First-principles data

According to r²SCAN, SrMg2 Laves phase has a rigidity modulus of 18 GPa and a Young's modulus of 44 GPa.
At the r²SCAN level, LiPd2Sn [Fm-3m] shows a density ρ of 9.02 g/cc, an E_compound − E_competing phases of -51 meV/atom, a cohesive energy of 3.90 eV/atom and a N(E_F) of 0.37 per eV per atom.
According to r²SCAN, LaCu4Al6 [P-6m2] has a magnetic moment of 0.00 μ_B/atom.
According to r2SCAN+rVV10, CsSb2Se4 [P-1] has a magnetic moment of 0.00 μ_B/atom.
According to r²SCAN, LaAg2Ga3 [P6/mmm] has a rigidity modulus of 38 GPa and a Young's modulus of 100 GPa.
According to r²SCAN, ScNb2Al4 [I4/mmm] has an atomic volume of 17.8 A^3/atom.
At the r2SCAN+rVV10 level, Ag3TeS [P21/c] shows an atomic volume of 22.2 A^3/atom.
At the r²SCAN level, black ZnP2 shows an atomic volume of 19.6 A^3/atom. Experimentally, ZnP2 (P43212) has a volume of 19.82 Å³/atom (diffraction).
At the r²SCAN level, MoGa2 [Cmcm] shows a calculated band gap of 0.00 eV.
According to r²SCAN, the (310) surface of ScZr4N5 [I4/m] has a workfunction of 2.04 eV.
At the r2SCAN+rVV10 level, ordered CdSnAs0.5P1.5 [C2] shows a rigidity modulus of 30 GPa and a Young's modulus of 77 GPa.
According to r2SCAN+rVV10, Zr5As2Te4 [R-3m] has a density ρ of 6.90 g/cc, an E_compound − E_competing phases of 12 meV/atom, a cohesive energy of 5.33 eV/atom and a N(E_F) of 0.29 per eV per atom.
According to HSE06 (on a learned potential's structures, which DFT didn't relax again where its forces were small, with any size correction from that potential's own relaxations, and in HSE06's lattice), Na2CrF4 [P2_1/c] has an activation energy for fluorine migration by the vacancy mechanism along the most favourable path, calculated with HSE06 of 0.503 eV.
At the RPBE level, Nb3Mo7(31-2) surface [C2/m] shows a RPBE molecular adsorption energy of N2 of -1.48 eV.
At the r2SCAN+rVV10 level, KBaTa2O6 [Fm-3m] shows a magnetic moment of 0.00 μ_B/atom.
At the r2SCAN+rVV10 level, HfSnO4 [P2/c] shows an atomic volume of 12.0 A^3/atom.
At the RPBE level, ScGe(010) surface [Cmcm] shows a DFT-RPBE adsorption energy E_ads of O of -1.27 eV.
At the r²SCAN level, YRh2Si2(001) surface [I4/mmm] shows a workfunction of 2.80 eV.
At the r²SCAN level, LiInGeO4 [Pnma] shows a rigidity modulus of 57 GPa and a Young's modulus of 144 GPa.
According to r2SCAN+rVV10, RbK2OCl [P4/mbm] has a rigidity modulus of 12 GPa and a Young's modulus of 30 GPa.
According to a hybrid's calculation of manganese's light (HSE06 ΔSCF on r2SCAN+U's structure, scaled to measurement), Ca3TeO6 [P21/c] has a photon energy of Mn(II) emission of 2.184 eV.
At the the study of adsorption in HSE06 (starting from r2SCAN's structures) level, Sc3Ga5O12(110) surface [Ia-3d] shows a F adsorption energy (HSE06) of -0.23 eV.
According to r²SCAN, PdCu7 [Fm-3m] has a magnetic moment of 0.00 μ_B/atom.
According to HSE06, Mg3SeS2 [Cc] has an atomic volume of 23.9 A^3/atom.
At the r²SCAN level, Ta3Zn3N(211) surface [Fd-3m] shows a γ_surf of 2.26 J/m^2.
At the r²SCAN level, HoTa3O9 [P2_1/m] shows an incompressibility of 154 GPa.
According to r2SCAN+rVV10, Ti3InO [Cmcm] has an incompressibility of 145 GPa.
According to r2SCAN+rVV10, B3 MgSe has a density ρ of 3.30 g/cc, an E_compound − E_competing phases of 19 meV/atom and a cohesive energy of 3.71 eV/atom. Experimentally, MgSe (phase not stated) has a cohesive energy of 662 kJ/mol (heats of formation). Experimentally, MgSe (rock salt, Fm-3m) has a density of 4.21 g/cm³.
At the the study of a defect (r2SCAN, against HSE06's band edges, with one trapped carrier's self-interaction removed) level, interstitial Mg in Sc2O3 [R-3c] shows an energy of formation of the defect with the Fermi energy at the gap centre, in the growth limit that favours it of -1.07 eV and a midgap interstitial formation energy E_form relative to the elemental phase of -1.07 eV.
According to r²SCAN, SrSc2Pt3 [Pnma] (slab: large) (remark: +1.35 eV on another face) has a ΔE_OOH* (r2SCAN) of 1.58 eV.
According to r²SCAN, Pd5Al2Si(041) surface [Pbam] has a γ_surf of 1.47 J/m^2.
At the r²SCAN level, ordered In0.5Al0.5Bi(102) surface [I-42d] (remark: on (102), next to Al and Bi) shows a r2SCAN H2(g) dissociative chemisorption barrier of 0.927 eV, a r²SCAN co-adsorption energy of adjacent H2 fragments of 0.27 eV and a r2SCAN transition-state energy for H2 dissociation of 0.93 eV.